InSnCu2 (P-3m1), P-3m1-ordered, unlike-pair fraction 75% by DFT-LDA => density of states within about 0.4 eV of the Fermi level 0.329 states/eV per atom, energy relative to the P-3m1 order with 50% unlike pairs -1.521 meV/atom
Mn3Sn2 (Pnma), applied [100]–[010] shear of +1.8% by r2SCAN meta-GGA => density of states within about 0.4 eV of the Fermi level 0.596 states/eV per atom, spin polarisation near the Fermi level -44.37 %, largest spin moment on one atom 3.809 μB; vs lab value: unstrained Mn3Sn2 (Pnma): ordered moment = 3 μB (powder, for Mn, neutron diffraction at low temperature)